[r²SCAN+U] orthorhombic O3 Ti1 Zr1 (Pbca): cell volume per atom = 12 Å³ per atom
[DFT (r2SCAN)] tetragonal Al8 Mn4 Y1 (I4/mmm), (101) slab: surface energy = 1.6 J/m²
[r²SCAN linear response, Monte Carlo] HTT La2CuO4: T_N (linear response) = 251 K [observed: Néel temperature 325 K (K2NiF4 type)]
[DFT (r2SCAN)] orthorhombic Bi1 Cs2 In1 (Ibca): cell volume per atom = 49 Å³ per atom
[r²SCAN+rVV10] monoclinic O5 Ru1 Y2 (P2_1/c): magnetic moment per atom = 0.0 μB/atom
[DFT (r2SCAN)] monoclinic O6 Ti1 Zr2 (Pc): cell volume per atom = 11 Å³ per atom
[DFT (r2SCAN)] rhombohedral Ge4 Sr1 (R-3m), (0001) slab: E_vac − E_F = 4.7 eV
[r²SCAN+rVV10] tetragonal Al4 Fe2 Ni1 Pd1 (P4/mmm): B_0 = 155 GPa
[DFT (r2SCAN)] orthorhombic Ge3 N5 Y1 (Pna2_1): D_calc = 5.48 g/cm^3, energy relative to competing phases = 233 meV per atom, cohesive energy = 4.74 eV per atom
[DFT (r2SCAN)] triclinic Au3 Ga1 O4 (P-1): formation enthalpy = -0.7 eV per atom
[r²SCAN+DMFT at 600 K with a fixed double counting] tetragonal Cr1 Mo3 (P4/nmm), double counting: fixed, bands: r2scan, kelvin: 600: minimum of the magnetic-ion character at the VBM and at the CBM (DMFT, 0 if gapless or if the gap is set by a wide band) = 0.00 %
[DFT (r2SCAN)] K2[B(OH)3](C4H2O4) (P212121): cell volume per atom = 12 Å³ per atom [observed: volume 11.74 Å³/atom (296 K, diffraction)]
[DFT (r2SCAN)] Li3SrGaSe4 (Pnma): magnetic moment per atom = 0.0 μB/atom
[DFT (r2SCAN)] AuSn5Ge (P3m1), no spin: D_calc = 6.84 g/cm^3, cohesive energy = 3.37 eV per atom, N(E_F) = 0.16 per eV per atom
[DFT (r2SCAN)] monoclinic C4 Hf1 Zr4 (C2/c): cell volume per atom = 14 Å³ per atom
[r²SCAN+rVV10] antiperovskite Sr3PbO (Pm-3m): cell volume per atom = 27 Å³ per atom [observed: volume 27.32 Å³/atom (diffraction)]
[r²SCAN+rVV10] rhombohedral La1 Te2 Tl1 (R-3m): formation enthalpy = -1.3 eV per atom
[DFT (r2SCAN)] orthorhombic Eu2 Si1 (Pnma): magnetic moment per atom = 4.7 μB/atom
[r²SCAN+rVV10] triclinic Bi1 Co1 Si2 (P-1): D_calc = 7.38 g/cm^3, energy relative to competing phases = 50 meV per atom, cohesive energy = 4.56 eV per atom, N(E_F) = 0.30 per eV per atom
[DFT (r2SCAN)] tetragonal As4 Cr1 V3 Zr4 (P4/mmm): calculated band-gap energy = 0.0 eV
[DFT (PBEsol)] cubic Pd3 S4 Ti1 (Pm-3n), (221) slab (remark: perhaps lowered by a distortion): surface energy = 0.2 J/m²
[hybrid DFT (HSE06)] tetragonal H2 N2 O4 Si3 (I-42m): calculated band-gap energy = 6.4 eV
[DFT (r2SCAN)] triclinic B2 Ge2 O7 (P-1): cell volume per atom = 9 Å³ per atom
[r²SCAN+rVV10] orthorhombic K1 Na1 Pd1 Te2 (Cmc2_1): magnetic moment per atom = 0.0 μB/atom